Computed values

In the lab, YTaO4 (P2/c) shows an optical gap of 5.1 eV (at an unstated temperature, from absorption and luminescence, on a powder). HSE06@PBE gives a nitrogen substitutional on oxygen (N_O) (3-fold site) in M'-type yttrium tantalate (6.25% N) a calculated largest E_g near the Fermi energy of 2.776 eV, a calculated ε(lowest unoccupied) − ε(highest occupied) of 2.095 eV, a total spin magnetic moment of the cell of 1 Bohr magnetons and a largest on-site spin moment of 0.258 Bohr magnetons.
HSE06 hybrid DFT gives a bismuth substitutional on germanium (Bi_Ge) (site 3 of 4) in SnGe₂Se₂Te (P3m1) (6.25% Bi) a calculated largest E_g near the Fermi energy of 0.370 eV and a calculated ε(lowest unoccupied) − ε(highest occupied) of 0.000 eV.
Experiment gives undoped ScVO4 (I41/amd) an optical gap of 3.49 eV (77 K, lowest band of the luminescence excitation spectrum). optPBE-vdW gives Bi substituting for V in ScVO4 (C2/c) (1 in 4) a calculated largest E_g near the Fermi energy of 1.548 eV and a calculated ε(lowest unoccupied) − ε(highest occupied) of 1.548 eV.
DFT (PBEsol) predicts that MgCdHgS₃ (Cm) (remark: doubtful: it relaxed to a cell whose proportions differ from the given one's by over 8%) has a calculated largest E_g near the Fermi energy of 0.978 eV and a calculated ε(lowest unoccupied) − ε(highest occupied) of 0.978 eV.
HSE06 hybrid DFT predicts that a neutral rhenium vacancy (V_Re) in Ba₂ZnReO₆ (Fm3̄m) (40-atom cell) has a calculated largest E_g near the Fermi energy of 0.968 eV, a calculated ε(lowest unoccupied) − ε(highest occupied) of 0.000 eV, a total spin magnetic moment of the cell of 3 Bohr magnetons and a largest on-site spin moment of 0.282 Bohr magnetons.
In the lab, undoped SiO2 (phase not stated) shows a band gap of 9.0 eV (300 K). HSE06 hybrid DFT predicts that a carbon substitutional on oxygen (C_O) (site 8 of 8) in silica (C2/m) (1 in 24) has a calculated largest E_g near the Fermi energy of 4.142 eV, a calculated ε(lowest unoccupied) − ε(highest occupied) of 4.142 eV, a total spin magnetic moment of the cell of 2 Bohr magnetons and a largest on-site spin moment of 1.019 Bohr magnetons.
DD-r²SCANH gives CaThI6 (R-3) a calculated largest E_g near the Fermi energy of 4.991 eV and a calculated ε(lowest unoccupied) − ε(highest occupied) of 4.991 eV.
DD-r²SCANH predicts that an antimony substitutional on calcium (Sb_Ca) (site 2 of 2) in two-layer pseudowollastonite (calcium metasilicate) (C2/c) (1 in 6) (remark: doubtful) has a calculated largest E_g near the Fermi energy of 3.846 eV.
Measurements on SrTiO3 (Pm-3m) find a band gap of 3.3 eV (cubic perovskite, indirect, approximate). r2SCAN meta-GGA predicts that cubic STO has a calculated largest E_g near the Fermi energy of 2.263 eV and a calculated ε(lowest unoccupied) − ε(highest occupied) of 2.263 eV.
DFT (PBEsol) gives an antimony substitutional on tellurium (Sb_Te) (next to 5 Ba and 1 Ca) in ordered Ba₀.₇₅Ca₀.₂₅Te (Cmmm) (1 in 16) (remark: doubtful: the moment doesn't fit the electron count, so bands are partly filled on this k-mesh) a calculated largest E_g near the Fermi energy of 0.974 eV and a calculated ε(lowest unoccupied) − ε(highest occupied) of 0.000 eV.
HSE06 hybrid DFT predicts that HgZn2S3 (Pmm2) has a calculated largest E_g near the Fermi energy of 1.915 eV and a calculated ε(lowest unoccupied) − ε(highest occupied) of 1.915 eV.
DFT-LDA gives MgCd5S6 (R3) a calculated largest E_g near the Fermi energy of 1.162 eV and a calculated ε(lowest unoccupied) − ε(highest occupied) of 1.162 eV.
HSE06 hybrid DFT gives K6MnTe4 (P63mc) a calculated largest E_g near the Fermi energy of 2.341 eV, a calculated ε(lowest unoccupied) − ε(highest occupied) of 2.341 eV and a largest on-site spin moment of 4.615 Bohr magnetons.
In experiments on YScO3 (phase not stated), the band gap is 5.8 eV (film, co-sputtered on Ge). r²SCAN+rVV10 predicts that yttrium scandate (R3̄) has a calculated largest E_g near the Fermi energy of 4.986 eV and a calculated ε(lowest unoccupied) − ε(highest occupied) of 4.986 eV.
PBEsol+U gives delafossite cuprous aluminate (R3̄m) a calculated largest E_g near the Fermi energy of 2.178 eV and a calculated ε(lowest unoccupied) − ε(highest occupied) of 2.178 eV.
MVS predicts that a neutral He interstitial in Mg2TiSiN4 (Pmn21) (32-atom cell) has a calculated largest E_g near the Fermi energy of 3.294 eV and a calculated ε(lowest unoccupied) − ε(highest occupied) of 3.294 eV.
r2SCAN meta-GGA gives an antimony substitutional on lead (Sb_Pb) (next to 6 S) in MgPb₃S₂Se₂ (R3m) (1 in 12) a calculated largest E_g near the Fermi energy of 0.463 eV and a calculated ε(lowest unoccupied) − ε(highest occupied) of 0.000 eV.
DFT-LDA predicts that a bromine substitutional on chlorine (Br_Cl) in a sheet of TaGaOCl₄ (1 in 16) has a calculated largest E_g near the Fermi energy of 1.940 eV and a calculated ε(lowest unoccupied) − ε(highest occupied) of 1.940 eV.
HSE06 hybrid DFT predicts that ordered Sc₀.₂₅Ga₀.₂₅Al₀.₅N (Cmmm) has a calculated largest E_g near the Fermi energy of 3.473 eV and a calculated ε(lowest unoccupied) − ε(highest occupied) of 3.473 eV.
HSE06+D3(BJ) gives ordered MoS₁.₇₅Te₀.₂₅ (P3m1) a calculated largest E_g near the Fermi energy of 0.534 eV and a calculated ε(lowest unoccupied) − ε(highest occupied) of 0.534 eV.
HSE06 hybrid DFT predicts that RbK3Ag2Sb2 (Pm) has a calculated largest E_g near the Fermi energy of 1.674 eV and a calculated ε(lowest unoccupied) − ε(highest occupied) of 1.674 eV.
r2SCAN meta-GGA predicts that a platinum substitutional on germanium (Pt_Ge) in strontium orthogermanate (P2₁/c) (1 in 4) has a calculated largest E_g near the Fermi energy of 2.169 eV and a calculated ε(lowest unoccupied) − ε(highest occupied) of 0.528 eV.
TPSSh predicts that neutral lanthanum on the thallium site (La_Tl) (site 1 of 2) in LaScTl₂Se₄ (P2/m) (32-atom cell) (remark: doubtful: the moment doesn't fit the electron count, so bands are partly filled on this k-mesh) has a calculated largest E_g near the Fermi energy of 1.099 eV, a calculated ε(lowest unoccupied) − ε(highest occupied) of 0.000 eV, a total spin magnetic moment of the cell of 1 Bohr magnetons and a largest on-site spin moment of 0.244 Bohr magnetons.
When Bi2Te3 (R-3m) is measured, the band gap is 0.15 eV (tellurobismuthite). HSE06+D3(BJ) predicts that α-bismuth telluride has a calculated largest E_g near the Fermi energy of 0.969 eV and a calculated ε(lowest unoccupied) − ε(highest occupied) of 0.969 eV.